Simulation summary

Calculations on tetragonal FeCoNi₂ [No. 139] with PET-OMat-S (machine-learned potential) yield a volume per atom of 11.0 Å³/atom.
With HSE06, we obtain for rhombohedral Mn₂V₃AlS₈ [No. 166] a largest local magnetic moment (spin contribution) of 4.416 Bohr magnetons.
With SOGGA, we obtain for tetragonal LaLu₂Co₂B₂O₃ [No. 139] a volume per atom of 12.0 Å³/atom.
Calculations on rhombohedral Ag₂CuAl₄ [No. 160] (-1% biaxial strain in the (0001) plane) with HSE06 yield a calculated bandgap of 0.00 eV.
With HSE06, we obtain for monoclinic Ba₂ZnO₂Cl₂ [No. 12] (remark: doubtful: two programs disagree under PBEsol) a cell parameter a of 11.68 Å and a mean bond length between the Ba site and its 3 nearest neighbours of 2.582 Å.
With PBEsol, we obtain for trigonal MgTiF₆ (magnesium hexafluorotitanate) [No. 163] (-1.5% uniaxial strain along [0001]) a calculated bandgap of 4.87 eV.
With PBE0-1/3, we obtain for tetragonal Mg₄VO₅ [No. 87] (spins parallel) a largest local magnetic moment (spin contribution) of 2.646 Bohr magnetons.
Calculations on hexagonal Ba₂SrBr₆ [No. 189] with HSE06 yield a c33 of 42.55 GPa, a c44 of 15.60 GPa, a Hill-averaged Poisson ratio of 0.316, a vL (polycrystal) of 3.163 km/s, a transverse sound velocity vt of the polycrystalline aggregate of 1.640 km/s and a Debye temperature (elastic) of 170.8 K.
Experimentally, unstrained CuAlSe2 (I-42d) has a band gap of 2.67 eV (295 K). With r2SCAN, we obtain for monoclinic CuAlSe₂ (copper aluminum diselenide) [No. 8] (on the lattice of CuAlS2) (remark: doubtful: the gap is so narrow that the bands may be crossed or inverted) a calculated Eg (direct) of 0.325 eV.
Calculations on rutile-type iridium oxide with r2SCAN yield an electronic DOS in a window of about ±0.2 eV centered on the Fermi energy of 0.473 states/eV per atom.
With HSE06, we obtain for In3Ga4P6As [R3m] (+3% biaxial strain in the (0001) plane, other dimensions held) a nearest-neighbor distance averaged over all atoms of 2.462 Å, a minimum first-shell coordination distance d_min of Ga of 2.382 Å and a longest Ga–neighbour distance in the first coordination sphere of 2.519 Å.
Calculations on rhombohedral Lu₂SnSe [No. 166] with PBEsol yield a calculated bandgap of 0.00 eV.
With rVV10, we obtain for monoclinic C₃H₅AuClN [No. 11] (at 0.5 GPa) a volume per atom of 11.7 Å³/atom.
Calculations on hexagonal Hf₃Zr₃PtSb₂ [No. 189] with PET-MAD-S 1.6 (machine-learned potential) yield a ΔEf of -0.79 eV atom⁻¹.
With mBEEF, we obtain for Cd2Al3GaSe8 [C2] (remark: doubtful: it includes the strain energy of another functional's geometry) a ΔEf of -0.86 eV atom⁻¹.
Calculations on In3Ga5As7Sb [Pm] with mBEEF yield a calculated bandgap of 0.00 eV.
With GAM, we obtain for orthorhombic TaCoSi [No. 62] a volume per atom of 12.9 Å³/atom.
With LDA, we obtain for C4H6Cl10Sn4 [P-1] a conduction-band effective mass of 1.44 m_e.
Calculations on orthorhombic ordered In₀.₇₅Ga₀.₂₅P₀.₇₅Sb₀.₂₅ [No. 38] with SOGGA11 yield a ΔEf of -0.15 eV atom⁻¹.
With BEEF-vdW, we obtain for tetragonal Mn₇NiN₂ [No. 123] (remark: doubtful) an electronic DOS in a window of about ±0.2 eV centered on the Fermi energy of 0.876 states/eV per atom, a spin polarization near the Fermi level of -27.33 % and a largest local magnetic moment (spin contribution) of 3.010 Bohr magnetons.
When unstrained Nb3Sn (A15, Pm-3n) is measured, the band gap is 0 eV (a metal, no gap). Calculations on A15 niobium-tin [No. 223] (+0.8% uniaxial strain along [001]) with HISS yield a calculated bandgap of 0.00 eV.
Calculations on orthorhombic BeHg₃TeS₃ [No. 38] with PBEsol yield a power reflection coefficient at 589 nm of 32.04 %, a real refractive index (589 nm) of 3.382, an optical extinction coefficient at a wavelength of 589 nm of 0.839, a real refractive index (193 nm) of 2.111, an optical extinction coefficient at a wavelength of 193 nm of 1.869 and a strong-absorption onset (α = 10 μm⁻¹) of 1.797 eV.
With PET-OMat-S (machine-learned potential), we obtain for monoclinic TaMo₂W₃Al₂ [No. 5] (-0.5% biaxial strain in the (001) plane) a volume per atom of 15.7 Å³/atom.
With PBEsol, we obtain for SbAs3Te6 [P21/m] (remark: doubtful: it relaxed to a cell whose proportions differ from the given one's by over 8%) a calculated bandgap of 0.25 eV.